We ran HSE on rhombohedral GaPSc$_2$ (space group R$\bar{3}$m) (remark: without LO-TO splitting) and found that its highest optical phonon frequency at Γ is 344 1/cm.
We ran r2SCAN+D3(BJ) on orpiment (As2S3) (space group P21/c) (remark: without LO-TO splitting) and found that its highest optical phonon frequency at Γ is 401 1/cm.
When HfSnPtSe6 (space group R3) (+2.4% biaxial strain in the (0001) plane, other dimensions held) is calculated with rVV10 (remark: without LO-TO splitting), the highest optical phonon frequency at Γ is 199 1/cm.
We ran PET-OMat-S (machine-learned potential) on tetragonal CrHf$_4$ (space group I4/m) (remark: without LO-TO splitting) and found that its highest optical phonon frequency at Γ is 193 1/cm.
When Sc2TaAsO8 (space group Cmmm) is calculated with SevenNet-l3i5 (machine-learned potential) (remark: without LO-TO splitting), the highest optical phonon frequency at Γ is 797 1/cm.
We ran r²SCAN on monoclinic Cd$_2$Hg$_2$Se$_5$Zn (space group Cm) (remark: without LO-TO splitting) and found that its highest optical phonon frequency at Γ is 206 1/cm.
We ran GGA-PBEsol on CuAuIn4 (space group P4/mmm) (remark: without LO-TO splitting) and found that its highest optical phonon frequency at Γ is 165 1/cm.
We ran HSE12 on hexagonal B$_6$HfV$_2$ (space group P6/mmm) (remark: without LO-TO splitting) and found that its highest optical phonon frequency at Γ is 1024 1/cm.
We ran r²SCAN on HgSn2ZnS4 (space group C2/m) (remark: without LO-TO splitting) and found that its highest optical phonon frequency at Γ is 391 1/cm.
We ran GGA-PBEsol on NiAs-type NbS (space group P6$_3$/mmc) (-1.5% isotropic strain within the (10$\bar{1}$0) plane) (remark: without LO-TO splitting) and found that its highest optical phonon frequency at Γ is 410 1/cm.
We ran r2SCAN+rVV10 on GeSc2SeTe3 (space group R3m) (remark: without LO-TO splitting) and found that its highest optical phonon frequency at Γ is 262 1/cm.
We ran r²SCAN on Cs2ZrBr5I (space group I4mm) (+1.6% biaxial strain in the (100) plane, other dimensions held) (remark: without LO-TO splitting) and found that its highest optical phonon frequency at Γ is 224 1/cm.
When trigonal NiO$_6$SSr (space group P312) is calculated with LDA (remark: without LO-TO splitting), the highest optical phonon frequency at Γ is 779 1/cm.
When orthorhombic AuSi (space group Immm) (fixed CuSi cell) is calculated with GGA-PBEsol (remark: without LO-TO splitting), the highest optical phonon frequency at Γ is 612 1/cm.
When hexagonal N$_5$TaW$_4$ (space group P$\bar{6}$m2) is calculated with MACE-MPA-0 (machine-learned potential) (remark: without LO-TO splitting), the highest optical phonon frequency at Γ is 547 1/cm.
We ran r²SCAN on cubic FK (space group Fm$\bar{3}$m) (+1.6% isotropic strain within the (111) plane) (remark: without LO-TO splitting) and found that its highest optical phonon frequency at Γ is 192 1/cm. As measured, unstrained FK (Fm-3m) has a highest zone-centre phonon of 185.8 cm⁻¹.
When cubic NbO$_6$ScSr$_2$ (space group Fm$\bar{3}$m) is calculated with MACE-MPA-0+D3(BJ) (machine-learned potential) (remark: without LO-TO splitting), the highest optical phonon frequency at Γ is 830 1/cm.
We ran WC on trigonal Cl$_2$Pb$_2$Te (space group P$\bar{3}$m1) (remark: without LO-TO splitting) and found that its highest optical phonon frequency at Γ is 167 1/cm.
When Pd2In3 (space group P-3m1) (+2.4% uniaxial strain along [0001], other dimensions held) is calculated with MACE-MPA-0 (machine-learned potential) (remark: without LO-TO splitting), the highest optical phonon frequency at Γ is 147 1/cm.
When tetragonal AgPtW (space group P4/nmm) is calculated with EAM (force field) (remark: without LO-TO splitting), the highest optical phonon frequency at Γ is 174 1/cm.
When monoclinic O$_2$Sn (space group P2$_1$/c) is calculated with GGA-PBEsol (remark: without LO-TO splitting), the highest optical phonon frequency at Γ is 655 1/cm. Measurements on O2Sn (P42/mnm) find a highest zone-centre phonon of 781 cm⁻¹ (Raman).
When monoclinic CaO$_6$V$_2$ (space group C2/m) is calculated with GGA-PBEsol (remark: without LO-TO splitting), the highest optical phonon frequency at Γ is 995 1/cm. In the lab, CaO6V2 (C2/m) shows a highest zone-centre phonon of 958 cm⁻¹ (powder, Raman spectroscopy).
We ran CHGNet 0.3.0+D3(BJ) (machine-learned potential) on hexagonal F (space group P6$_3$/m) (at 2 gigapascals) (remark: doubtful: it relaxed to a cell whose proportions differ from the given one's by over 8%; without LO-TO splitting) and found that its highest optical phonon frequency at Γ is 1055 1/cm.
When cubic AgCu$_4$Y (space group F$\bar{4}$3m) is calculated with HISS (remark: without LO-TO splitting), the highest optical phonon frequency at Γ is 259 1/cm.